{"formula": "ZrTiWC", "sg": "P-6m2, No. 187", "xc": "PBEsol", "electronic density of states near the Fermi level (within about 0.2 eV) [states/eV per atom]": 0.832}
{"formula": "Ga3AlN4", "sg": "P3m1, No. 156", "case": "at p = 5 GPa", "xc": "GW (G0W0 from PBE)", "computed band gap [eV]": 3.82, "experiment": "Al0.25Ga0.75N (alloy): optical gap 4.2 eV (film, nanostructure, 10 K, approximate absorption edge, waveguide layer in GaN quantum dot heterostructure, photoluminescence excitation)"}
{"formula": "In2Ga3YN6", "sg": "P3m1, No. 156", "case": "+1.5% (0001) biaxial strain, out-of-plane dimension fixed", "xc": "HSE06@PBE", "computed lowest direct band-gap energy E_dir [eV]": 1.478}
{"formula": "TiAs", "sg": "P63/mmc", "case": "-1% uniaxial strain along [1-100]", "xc": "PBE", "atomic volume [Å^3/atom]": 17.4}
{"formula": "PrFe2GaP", "sg": "I4mm, No. 107", "xc": "LDA", "remark": "doubtful", "unit-cell parameter a [angstrom]": 3.931, "length of lattice vector c [angstrom]": 9.802, "crystallographic density D_x [g cm⁻³]": 7.745, "average nearest-neighbor distance ⟨d_NN⟩ [angstrom]": 2.376}
{"formula": "NaCrP2S7", "sg": "C2, No. 5", "xc": "PET-OMat-S (machine-learned potential)", "E_f [eV per atom]": -0.51}
{"formula": "MgH2O2", "case": "atomically thin sheet", "xc": "PBEsol+U", "hole effective mass (harmonic mean over directions) [m_e]": 1.082}
{"formula": "TaNbSi2", "sg": "R-3m, No. 166", "xc": "PBEsol", "atomic volume [Å^3/atom]": 16.6}
{"formula": "GeSi2N4", "sg": "Pm, No. 6", "case": "+3% axial strain in the [100] direction", "xc": "SevenNet-0+D3(BJ) (machine-learned potential)", "E_strain [meV atom⁻¹]": 7.593, "uniaxial stress (+ tensile, − compressive) [GPa]": 7.483}
{"formula": "Pd2BiAs", "sg": "P-6m2", "xc": "PET-OMAD-S (machine-learned potential)", "incompressibility [GPa]": 117}
{"formula": "InBSb2", "sg": "R3m, No. 160", "xc": "SevenNet-l3i5 (machine-learned potential)", "incompressibility [GPa]": 44}
{"formula": "cubic indium(III) nitride", "xc": "r²SCAN+D4", "Vickers hardness predicted by an empirical model [GPa]": 8.321, "polycrystalline longitudinal elastic wave velocity v_l [km/s]": 5.589, "aggregate shear-wave velocity V_S [km/s]": 2.830, "Debye characteristic temperature from elastic data [K]": 378.4, "experiment": "InN (P63mc): Vickers hardness 11.2 GPa, Debye temperature 660 K (calorimetric, fit over narrow temperature range, heat capacity Debye fit)"}
{"formula": "CsBaClI2", "sg": "P4/mmm, No. 123", "xc": "HSE06@PBE", "computed lowest direct band-gap energy E_dir [eV]": 4.769}
{"formula": "Na4GeO3", "sg": "Cc, No. 9", "xc": "PBEsol", "E_f [eV per atom]": -1.46}
{"formula": "Sr3CuFe2O6", "sg": "P4/mmm, No. 123", "case": "+2.25% axial strain in the [100] direction", "xc": "MACE-MPA-0 (machine-learned potential)", "E_strain [meV atom⁻¹]": 3.008, "uniaxial stress (+ tensile, − compressive) [GPa]": 2.968}
{"formula": "Ge3SO6", "sg": "Cmcm, No. 63", "case": "at p = 2 GPa", "xc": "HSE06@PBE", "computed lowest direct band-gap energy E_dir [eV]": 3.950}
{"formula": "gallium(III) nitride", "xc": "GW (G0W0 from PBEsol)", "computed band gap [eV]": 3.16, "experiment": "band gap 3.51 eV (wurtzite, 2 K)"}
{"formula": "Ge2Si", "sg": "C2/m, No. 12", "case": "biaxial ε_∥ = +1%, (010) plane", "xc": "HSE06@PBE", "computed lowest direct band-gap energy E_dir [eV]": 0.831}
{"formula": "CuBSe2", "sg": "Cm, No. 8", "case": "at p = 5 GPa", "xc": "PBEsol", "electronic density of states near the Fermi level (within about 0.2 eV) [states/eV per atom]": 0.375, "⟨v_F⟩ [10⁵ m/s]": 4.072}
{"formula": "CsK3Cl4", "sg": "Pm-3m, No. 221", "case": "biaxial ε_∥ = +0.8%, (001) plane", "xc": "PBE", "atomic volume [Å^3/atom]": 36.7}
{"formula": "CoCu", "sg": "P-6m2, No. 187", "case": "biaxial ε_∥ = +1.5%, (10-10) plane", "xc": "MEAM (force field)", "atomic volume [Å^3/atom]": 11.8}
{"formula": "Cu2CdPbO4", "sg": "P4mm, No. 99", "xc": "PBEsol", "remark": "doubtful: it includes the strain energy of another functional's geometry", "E_f [eV per atom]": -0.60}
{"formula": "Cr3TlB4", "sg": "Pmmm, No. 47", "xc": "LDA", "net spin moment [μB/atom]": 0.07}
{"formula": "B1 scandium monoselenide", "case": "+0.8% axial strain in the [111] direction", "xc": "MACE-MPA-0 (machine-learned potential)", "E_strain [meV atom⁻¹]": 0.226, "uniaxial stress (+ tensile, − compressive) [GPa]": 0.448}